With DFT (PBE), we obtain for rhombohedral ordered Sn0.5Ge0.2Si0.3 (#160) (+3% uniaxial strain along [0001], other dimensions held) a near-Fermi-level density of states (DOS, window half-width ≈ 0.2 eV) of 0.113 states/eV per atom, an elastic strain energy of 7.309 meV atom⁻¹ and a σ_uniaxial (tensile > 0) of 2.657 GPa.
Calculations on Ga2Al3N2As3 (Cm) with DFT (PBEsol) yield a mean N-site bond distance (CN = 4) of 2.011 Å.
With DFT-LDA, we obtain for orthorhombic WTiO5 (#38) (+1.5% biaxial strain in the (010) plane) (remark: doubtful: the cell's symmetry or starting geometry may have kept it from a lower structure) a near-Fermi-level density of states (DOS, window half-width ≈ 0.2 eV) of 0.092 states/eV per atom.
With MACE-MPA-0 (machine-learned potential), we obtain for Ti2V2Si3Pd (Pm) an average volume per atom of 14.6 Å³/atom.
Measurements on Ag3SbS3 (R3c) at ambient pressure find a volume of 21.94 Å³/atom (diffraction). With PET-OMat-S (machine-learned potential), we obtain for pyrargyrite (Ag3SbS3) (R3c) (at 0.5 GPa) an average volume per atom of 23.1 Å³/atom.
When RuTa (Pm-3m) is measured, the volume is 16.19 Å³/atom (diffraction). Calculations on B2 RuTa (#221) with r2SCAN meta-GGA yield an average volume per atom of 15.8 Å³/atom.
With PET-MAD-S 1.6 (machine-learned potential), we obtain for orthorhombic PdTiSi2 (#26) (+2% biaxial strain in the (010) plane, other dimensions held) an elastic strain energy of 10.21 meV atom⁻¹ and a mean biaxial stress (tension positive) of 5.368 GPa.
With PET-OMat-S (machine-learned potential), we obtain for LaBi2AlO6 (R3) (remark: without LO-TO splitting) an ω_max(Γ) of 600 1/cm.
With DFT (PBEsol), we obtain for La2InAl2Sb (Imm2) (-1% biaxial strain in the (001) plane) an elastic strain energy of 1.885 meV atom⁻¹ and a mean biaxial stress (tension positive) of -1.102 GPa.
With DFT (PBE), we obtain for orthorhombic Rh2Ba2N3F3 (#42) a computed electronic band gap of 0.00 eV.
Calculations on rhombohedral Nb2Si3C5 (#160) (at 4 GPa) with DFT (PBEsol) yield a computed electronic band gap of 0.00 eV.
With DFT (PBE), we obtain for monoclinic Ge2Sc2STe4 (#8) a formation energy per atom of -0.72 eV per atom.
With DFT (PBEsol), we obtain for tetragonal RbTlH2 (#123) (remark: doubtful) a bulk modulus K of 21 GPa.
With rev-vdW-DF2, we obtain for trigonal ordered MoS0.5SeTe0.5 (#156) (P3m1 order with 27% unlike pairs) a formation energy per atom of -0.62 eV per atom.
Calculations on TeSe (P4/mmm) (-1.5% uniaxial strain along [110]) with LDA (VWN) yield a near-Fermi-level density of states (DOS, window half-width ≈ 0.2 eV) of 0.527 states/eV per atom and a mean Fermi velocity ⟨v_F⟩ of 14.24 10⁵ m/s.
With GFN1-xTB (tight binding), we obtain for CuAu-type In0.5Ga0.5P an elastic stiffness c44 of 42.22 GPa, a ν (Hill average) of 0.305, a H_V (empirical estimate) of 4.881 GPa, an isotropic aggregate V_P of 5.207 km s⁻¹, a transverse sound velocity v_t of the polycrystalline aggregate of 2.757 km s⁻¹ and a Θ_D (elastic) of 317.8 K.